## TiCo2Pt [P4/mmm]
r2SCAN meta-GGA results
remark: doubtful
a-axis length: 3.693 Å
length of lattice vector c: 3.784 Å
calculated density: 11.61 g cm⁻³
mean NN distance: 2.612 Å
shortest Co–neighbor distance in the first coordination shell: 2.612 Å
distance from cobalt to the furthest atom in its first coordination sphere: 2.644 Å

## beta-YPS [C2/m, no. 12]
r2SCAN meta-GGA results
a-axis length: 6.884 Å
unit-cell edge length b: 8.991 Å
length of lattice vector c: 4.733 Å
calculated density: 4.007 g cm⁻³
mean NN distance: 1.740 Å
β (conventional cell): 101.8 °
measured: a = 6.9, b = 8.98, c = 4.72 Å (on the paper's own axes), density = 4.05 g/cm³ (keiviite, monoclinic, thortveitite group)

## AlBN2 [P-4m2], at 10 GPa
r2SCAN meta-GGA results
a-axis length: 2.767 Å
length of lattice vector c: 4.073 Å
calculated density: 3.504 g cm⁻³
mean NN distance: 1.676 Å
shortest B–neighbor distance in the first coordination shell: 1.629 Å
distance from boron to the furthest atom in its first coordination sphere: 1.629 Å

## NbWMo2Se8 [Pmm2, no. 25]
r²SCAN+D3(BJ) results
a-axis length: 3.343 Å
unit-cell edge length b: 12.88 Å
length of lattice vector c: 5.792 Å
calculated density: 7.324 g cm⁻³
mean NN distance: 2.535 Å

## cadmium(II) selenide [R3m, no. 160], -3% strain applied along the [1-100] axis
HSE06 hybrid DFT results
a-axis length: 4.266 Å
length of lattice vector c: 53.50 Å
calculated density: 5.532 g cm⁻³
mean NN distance: 2.644 Å
shortest Se–neighbor distance in the first coordination shell: 2.644 Å
distance from selenium to the furthest atom in its first coordination sphere: 2.661 Å
measured: unstrained CdSe (cadmoselite, wurtzite type, P63mc): density = 5.66 g/cm³ (X-ray density)

## monoclinic As2Se3 [P21/c], -3% uniaxial strain along [001]
r²SCAN+D3(BJ) results
a-axis length: 4.422 Å
unit-cell edge length b: 10.07 Å
length of lattice vector c: 12.40 Å
calculated density: 4.922 g cm⁻³
mean NN distance: 2.399 Å
shortest As–neighbor distance in the first coordination shell: 2.392 Å
measured: As2Se3 (P21/c): a = 4.284 Å (X-ray diffraction, on the paper's own axes); unstrained As2Se3 (monoclinic, P21/c): density = 4.85 g/cm³ (single crystal, 293 K)

## InAlN2 [R-3m], +2.4% biaxial strain in the (0001) plane
r2SCAN meta-GGA results
a-axis length: 3.150 Å
length of lattice vector c: 15.15 Å
calculated density: 6.497 g cm⁻³
mean NN distance: 2.171 Å
shortest In–neighbor distance in the first coordination shell: 2.311 Å
distance from indium to the furthest atom in its first coordination sphere: 2.311 Å

## Ba2HfSe4 [I4/mmm]
HSE06 hybrid DFT results
a-axis length: 5.166 Å
length of lattice vector c: 16.37 Å
calculated density: 5.847 g cm⁻³
mean NN distance: 2.784 Å
shortest Se–neighbor distance in the first coordination shell: 2.583 Å
distance from selenium to the furthest atom in its first coordination sphere: 2.682 Å

## Cd4Se3Te [Cm]
DFT (PBEsol) results
a-axis length: 16.16 Å
unit-cell edge length b: 4.378 Å
length of lattice vector c: 7.563 Å
calculated density: 5.715 g cm⁻³
mean NN distance: 2.657 Å
β (conventional cell): 117.9 °

## Mg3Cd3Se2Te4 [P3m1, no. 156]
HSE06 hybrid DFT results
a-axis length: 4.498 Å
length of lattice vector c: 21.95 Å
calculated density: 4.657 g cm⁻³
mean NN distance: 2.717 Å

## SrBeSbH [P3m1, no. 156]
HSE06 hybrid DFT results
a-axis length: 4.223 Å
length of lattice vector c: 4.920 Å
calculated density: 4.795 g cm⁻³
mean NN distance: 1.980 Å
shortest Sr–neighbor distance in the first coordination shell: 2.488 Å
distance from strontium to the furthest atom in its first coordination sphere: 2.488 Å

## Li2BaTiO4 [I-42m]
r2SCAN meta-GGA results
a-axis length: 5.439 Å
length of lattice vector c: 7.185 Å
calculated density: 4.110 g cm⁻³
mean NN distance: 1.994 Å
shortest O–neighbor distance in the first coordination shell: 1.826 Å
distance from oxygen to the furthest atom in its first coordination sphere: 1.826 Å